NaAlSi (P4/nmm), (001) biaxial strain, ε = +1.5% | PBEsol | lowest zone-centre optic mode frequency (negative when imaginary) 106.4 cm⁻¹
wurtzite GaN (P63mc), +1.8% shear strain between [0001] and [11-20] | HSE06@PBE | calculated Eg 2.88 eV [experiment: unstrained GaN (wurtzite, P63mc): band gap 3.39 eV (298 K)]
Pb3ZrTi2O9 (P4mm) | SevenNet-l3i5 (machine-learned potential) | mean atomic volume 14.5 Å3/atom
titanium dioxide (P42/nmc), in the HfO2 lattice | MS2 | calculated Eg^dir 2.526 eV [experiment: unstrained TiO2 (anatase, I41/amd): smallest direct gap 3.5 eV]
B13P2 (R-3m), under 8 GPa | PET-OMAD-S (machine-learned potential) | mean atomic volume 8.5 Å3/atom
W4Se5Te3 (Cm), [100], [010] shear strain component = +5.4% | PBE (remark: doubtful) | conduction-band effective mass 0.44 m0
tungsten diphosphide (I4/mmm), in the WAs2 lattice | r²SCAN | density of electronic states g(E) within roughly 0.2 eV on either side of the Fermi level 0.668 states/eV per atom | Fermi-surface average of vF 5.133 10⁵ m/s
pyrite-type tin dioxide | PBE (remark: without LO-TO splitting) | highest Γ-point phonon frequency 609 cm⁻¹ [experiment: SnO2 (rutile (cassiterite), P42/mnm): highest zone-centre phonon 773 cm⁻¹ (Raman)]
rutile HfO2 (P42/mnm), +1.2% biaxial strain in the (001) plane | LDA | mean atomic volume 12.4 Å3/atom [experiment: unstrained HfO2 (P21/c): volume 11.53 Å³/atom (diffraction)]
tausonite (strontium titanate), [111] axis strained uniaxially by +2.4% | SevenNet-0 (machine-learned potential) | E_strain 5.252 meV atom⁻¹ | uniaxial stress (tension positive) 5.716 GPa
AsSbSeTe2, free-standing 2D crystal, biaxial in-plane strain ε = +6% | MACE-MPA-0 (machine-learned potential) (remark: without LO-TO splitting) | highest Γ-point phonon frequency 177 cm⁻¹
HfRuN2 (P-6m2), in the HfZrN2 lattice | PW91 (remark: doubtful) | Fermi-surface average of vF 2.180 10⁵ m/s
CdI2-type tin diselenide, (0001) biaxial strain, ε = +3% | r2SCAN+rVV10 | mean atomic volume 27.1 Å3/atom [experiment: unstrained SnSe2 (P-3m1): volume 25.73 Å³/atom (diffraction)]
Li2MnCoP2 (P-4m2), (001) biaxial strain, ε = +1% | PBE+rVV10L | mean atomic volume 13.5 Å3/atom
GaBNP (P-6m2), (0001) biaxial strain, ε = -1% | HSE06@PBE | calculated Eg^dir 1.289 eV
O3-sodium cobalt oxide | TPSS (remark: doubtful) | conduction-band effective mass 1.10 m0
Mg2ZnO3 (Pmmm) | mBJ | calculated Eg^dir 4.546 eV
SnSiO4 (Cmmm), [010], [100] shear strain component = +4.5% | GLLB-SC | calculated Eg^dir 4.536 eV
WMoN2 (P3m1) | PBE | lowest zone-centre optic mode frequency (negative when imaginary) 94.56 cm⁻¹
TaMo3C4 (Pm-3m) | PBE (remark: without LO-TO splitting) | highest Γ-point phonon frequency 604 cm⁻¹
δ-tungsten mononitride, under 16 GPa | PBE | relative volume change -3.852 %
B2 lead telluride, in the InTe lattice | r²SCAN | density of electronic states g(E) within roughly 0.2 eV on either side of the Fermi level 0.554 states/eV per atom | Fermi-surface average of vF 6.737 10⁵ m/s
CrTiNbN3 (P-3m1), P-3m1 order with 0% unlike pairs | WC (remark: doubtful: it includes the strain energy of another functional's geometry) | ΔE vs. P3m1 order 13.01 meV atom⁻¹
Y2PtPdBi2 (R3m), +2.25% shear strain between [11-20] and [1-100] | PET-OMat-S (machine-learned potential) | E_strain 1.668 meV atom⁻¹ | shear stress τ 0.933 GPa
YSc2AlN4 (I-4m2) | PBEsol | conduction-band effective mass 0.20 m0
perovskite cesium cadmium fluoride | r²SCAN | calculated Eg^dir 5.380 eV
rubidium bromide (Pm-3m), [001], [110] shear strain component = +6.75% | LDA | static εr 7.1 [experiment: unstrained RbBr (Fm-3m): static permittivity 4.86 (298 K)]
GeTaCSn (Pmm2) | PBE | unit cell dimension a 3.330 Å | b 3.751 Å | lattice constant c 6.416 Å | ρ_calc 7.962 g/cm^3 | average nearest-neighbor distance 2.255 Å | smallest first-neighbour distance of tantalum 2.078 Å
SnGeO4 (Pnc2) | PBE | E_f -1.57 eV atom⁻¹
HfZrS4 (P-4m2) | PBE | lowest zone-centre optic mode frequency (negative when imaginary) -69.67 cm⁻¹
PZT 50/50 (P4mm), (001) biaxial strain, ε = -3% | PBE | E_strain 7.252 meV atom⁻¹ | mean biaxial stress (tension positive) -2.716 GPa
HfNbO4 (Pc) | SevenNet-l3i5 (machine-learned potential) | K0 186 GPa